1. cubic AlPt₃: vdW-DF-cx E_f -0.7 eV/atom [observed: AlPt3 (P4/mbm): formation enthalpy = -280 kJ/mol (quoted from the de Boer 1988 and Pretorius 1991 compilations)]
2. IPTe (P3m1): vdW-DF3-opt1 E_f -0.1 eV/atom
3. V5Pt (Cmmm): HSE E_f -0.4 eV/atom
4. Al₅As₆BiIn₂ (R3m): DFT-LDA E_f -0.3 eV/atom
5. ordered HgGa₀.₅Al₀.₅ (C2/m): HSE E_f 0.1 eV/atom
6. C₃TiV₅ (R3): GGA-PBEsol E_f -0.5 eV/atom
7. ordered CdSe₀.₂₅Te₀.₇₅ (P-4m2): r²SCAN E_f -0.6 eV/atom
8. GeHf₂O₈Zr (C222): r²SCAN E_f -3.2 eV/atom